Compound & Space group & Case & Functional & Remark & Result & observed \\
\hline
MnS & Cmc21 & - & GGA-PBEsol & - & magnetic moment 0.00 Bohr magnetons per atom & - \\
YKS2 & R-3m & on the lattice of KLaS2 & GGA-PBEsol & - & K_0 27 GPa & - \\
BaPd5 & F-43m & - & r²SCAN & - & min. optical phonon freq. at Γ (imag. as negative) 27.32 cm^-1 & - \\
As4GeS8 & F-43m & at 1.5 GPa & HSE06 & - & photon energy at which the absorption coefficient reaches 10 μm⁻¹ 2.336 eV; R(589 nm) 34.71 %; index of refraction n for 589 nm light 3.866; 589 nm extinction coefficient 0.076; index of refraction n for 193 nm light 1.756; 193 nm extinction coefficient 2.014 & - \\
Y2Hf3ScRh6 & I4mm & - & PET-OMat-S (machine-learned potential) & - & min. optical phonon freq. at Γ (imag. as negative) 54.74 cm^-1 & - \\
SnHfS4 & C2/m & - & HSE06+D3(BJ) & - & calculated direct gap E_g,dir 1.575 eV & - \\
RhKF6 & R-3 & +2% biaxial strain in the (10-10) plane & TM & - & magnetic moment 0.25 Bohr magnetons per atom & - \\
Sn2Zn2SrBa & P-3m1 & -1.6% biaxial strain in the (0001) plane & MACE-MPA-0 (machine-learned potential) & - & E_strained − E_unstrained 3.713 meV atom⁻¹; average in-plane stress (tensile positive) -1.321 GPa & - \\
P2AsSe2 & C2/m & - & rev-vdW-DF2 & - & E_form 0.04 eV/atom & - \\
SnTa2S6 & C2/m & - & r²SCAN+D3(BJ) & - & density of states within about 0.4 eV of the Fermi energy 0.278 states/eV per atom & - \\
Ga3Al3Pd4 & Pm & Pm order with 61% unlike pairs & PET-OMAD-S (machine-learned potential) & - & K_0 125 GPa & - \\
KBrF2 & R-3m & - & r²SCAN & - & hole effective mass m_h* harmonically averaged over directions 2.244 m_e; C11 27.14 GPa; C12 14.57 GPa; C13 17.70 GPa; C33 31.21 GPa & - \\
PdRh & I41/amd & - & LAK & - & calculated band-gap energy 0.00 eV & - \\
PdCoSrO6 & P-31m & +2% uniaxial strain along [0001] & optPBE-vdW & doubtful: a missing or small moment may come from starting with too little spin, or none & density of states within about 0.4 eV of the Fermi energy 0.697 states/eV per atom; spin polarization around the Fermi energy -21.06 % & - \\
body-centered cubic Sn & - & at 1.5 GPa & r²SCAN & - & V/N 26.1 Å3/atom & Sn (I41/amd) at ambient pressure: volume = 27.05 Å³/atom (diffraction) \\
MgMn2GeO6 & R3 & on the lattice of MgMn2SnO6 & GGA-PBEsol & doubtful: the gap is so narrow that the bands may be inverted & CBM effective mass 1.57 m_e & - \\
Al2Mg3O6 & R3m & - & SevenNet-l3i5 (machine-learned potential) & - & G_VRH 53.59 GPa; polycrystalline Young's modulus (Hill) 144.2 GPa; C11 230.1 GPa; C12 146.9 GPa; C13 91.98 GPa; C33 276.3 GPa & - \\
MoNbAs4 & P2/m & - & HSE06 & - & calculated band-gap energy 0.00 eV & - \\
Mn2KF7 & Cmmm & - & r²SCAN & - & magnetic moment 0.80 Bohr magnetons per atom & - \\
TaHfO4 & P4/nmm & at 5 GPa & r²SCAN & - & volumetric strain -1.648 % & - \\
In4N3P & Cm & - & r²SCAN & - & V/N 17.9 Å3/atom & - \\
PtHf3 & Pm-3n & - & optB88-vdW & - & calculated band-gap energy 0.00 eV & - \\
Fe2MgCa3O9 & P-3m1 & - & r²SCAN & - & CBM effective mass 0.61 m_e & - \\
Al3RhCa4 & Pmm2 & - & r²SCAN-L & - & density of states within about 0.2 eV of the Fermi energy 0.620 states/eV per atom & - \\